In3Al3P5Bi (Cm, #8)
functional: HISS
V/N: 24.3 A^3/atom

Ag3Cd2BiO6 (C2/m, #12), -3% equibiaxial strain in (010)
functional: mBEEF
V/N: 15.7 A^3/atom

TaNbP2 (Pmm2)
functional: PET-MAD-S 1.6 (machine-learned potential)
V/N: 15.8 A^3/atom

IrPt2Ag (Pmmm, #47)
functional: DFT (PBEsol)
V/N: 15.1 A^3/atom

3R-AgGaO2
functional: r2SCAN+D3(BJ)
V/N: 11.8 A^3/atom
expt.: AgGaO2 (Pna21): volume = 13.59 Å³/atom (293 K, diffraction)

Nb2Ga (I4/mmm, #139)
functional: DFT-LDA
V/N: 16.4 A^3/atom

B33 ZrPd
functional: PET-OMat-S (machine-learned potential)
V/N: 19.1 A^3/atom

wurtzite ZnSe, +3% uniaxial deformation along [1-100]
functional: Stillinger-Weber (force field)
V/N: 23.0 A^3/atom
expt.: unstrained ZnSe (P63mc): volume = 22.39 Å³/atom (diffraction)

Ti2CO (P4/mmm)
functional: r2SCAN-L
V/N: 9.9 A^3/atom

Sr4Se2BrCl3 (Cm)
functional: r2SCAN meta-GGA
V/N: 31.5 A^3/atom

MgHgTe2 (C2/m, #12)
functional: r2SCAN-L
V/N: 31.9 A^3/atom

Mg2AgAlSe4 (I-42m), +2.4% biaxial strain in the (001) plane
functional: PET-OMAD-S (machine-learned potential)
V/N: 25.4 A^3/atom

Zr3Sn (Pm-3m, #221)
functional: r2SCAN meta-GGA
V/N: 22.3 A^3/atom
expt.: Zr3Sn (Pm-3n): volume = 22.31 Å³/atom (diffraction)

AgZn5 (P-62m, #189)
functional: HSE06 hybrid DFT
V/N: 15.2 A^3/atom

Al7PSb6 (I-4m2)
functional: r2SCAN+D4
V/N: 27.7 A^3/atom

MgZrGa2 (P4/mmm, #123)
functional: PET-OMAD-S (machine-learned potential)
V/N: 17.5 A^3/atom